DFT results

- In$_2$Ga$_3$Sb$_5$ (space group R3m): PET-OMAD-S (machine-learned potential) atomic volume 30.9 Å³/atom
- Ba$_2$ZrGeO$_6$ (space group P4/mmm): AM05 atomic volume 13.4 Å³/atom
- GeSi$_3$ (space group R$\bar{3}$), +1% strain applied along the [0001] axis: r2SCAN mean ε$_{trans}$ -0.179 %
- La$_2$NiGa$_3$ (space group Pmm2): PET-OMat-S (machine-learned potential) shear modulus (VRH average) 27.37 GPa, modulus of elasticity (Hill average) 71.91 GPa, Hill-averaged Poisson ratio 0.314, v$_L$ (polycrystal) 3.883 km/s, polycrystalline shear wave velocity 2.023 km/s, θ$_D$ from elastic constants 238.4 K
- LaZrPd$_2$ (space group P4/mmm): BEEF-vdW density of states within about 0.2 eV of the Fermi energy 1.138 states/eV per atom
- zircon-type dysprosium orthovanadate: HSE03 highest spin moment of any atom 4.912 μ_B; vs experiment: ordered moment 9 μB (for Dy, 1.85 K)
- TaNb2Co6Ga3 (space group Immm): MACE-MPA-0 (machine-learned potential) bulk modulus 216 GPa
- Rh2In2Sn (space group P-3m1): HSEsol computed band gap E$_g$ 0.00 eV
- MgZn5CdSe7 (space group Cm): PBEsol (remark: without LO-TO splitting) highest Γ-point phonon frequency 295 cm^-1
- BaAu2Ga2 (space group I4/mmm), +2.25% uniaxial strain along [001], other dimensions held: r2SCAN lowest Γ-point phonon frequency excluding acoustic modes (imaginary reported as negative) 54.85 cm^-1
- scandium polonide (space group P6$_3$/mmc): HSE06 atomic volume 27.8 Å³/atom; vs experiment: volume 26.50 Å³/atom (diffraction)
- Zn$_3$Hg$_3$SeTe$_5$ (space group Pmm2): OFR2 (remark: doubtful: it includes the strain energy of another functional's geometry) E$_f$ -0.33 eV/atom
- Sc$_4$InAl$_3$N$_8$ (space group R3m): PET-MAD-S 1.6 (machine-learned potential) bulk modulus 222 GPa
- NiAg$_8$ (space group I4/mmm): PBEsol (remark: without LO-TO splitting) highest Γ-point phonon frequency 176 cm^-1
- AlSiCN (space group P3m1): PET-OMAD-S (machine-learned potential) shear modulus (VRH average) 137.6 GPa, modulus of elasticity (Hill average) 335.4 GPa, elastic tensor component C$_{11}$ 418.8 GPa, elastic tensor component C$_{12}$ 114.9 GPa, elastic tensor component C$_{13}$ 78.61 GPa, elastic tensor component C$_{33}$ 407.9 GPa
- tetragonal CuNi2AuN (space group P4/mmm): HSE06 computed band gap E$_g$ 0.00 eV
- SrCaSc$_4$O$_8$ (space group F$\bar{4}$3m), biaxially strained by +1.5% in the (110) plane: PBEsol lowest Γ-point phonon frequency excluding acoustic modes (imaginary reported as negative) 148.3 cm^-1
- K$_2$GeF$_2$Cl$_4$ (space group I4/mmm): PBEsol average electron effective mass 0.64 m₀
- Ta2W2Co (space group I4/mmm): PBEsol (remark: not the ground state; without LO-TO splitting) highest Γ-point phonon frequency 206 cm^-1
- Cd$_2$NF (space group I4$_1$/amd): PBEsol (remark: doubtful: the cell is unstable against strain in DFT) elastic tensor component C$_{11}$ 34.44 GPa, elastic tensor component C$_{12}$ 265.3 GPa, elastic tensor component C$_{13}$ 72.09 GPa, elastic tensor component C$_{33}$ 65.11 GPa, elastic tensor component C$_{44}$ 27.70 GPa
- HgAuBi2As2 (space group Pm): PET-OMat-S (machine-learned potential) E$_f$ 0.07 eV/atom
- CV$_2$ (space group P$\bar{3}$m1), +2.4% strain applied along the [11$\bar{2}$0] axis: r2SCAN lowest Γ-point phonon frequency excluding acoustic modes (imaginary reported as negative) 241.3 cm^-1
- AuCuGa$_2$O$_4$ (space group P$\bar{6}$m2), at 4 GPa: HSE06 lattice parameter a 2.970 angstrom, c-axis lattice parameter 11.79 angstrom, ρ 8.553 g/cm³, average nearest-neighbor distance 1.939 angstrom
- GaAlN$_2$ (space group R3m), biaxially strained by +1% in the (10$\bar{1}$0) plane: PBEsol atomic volume 11.1 Å³/atom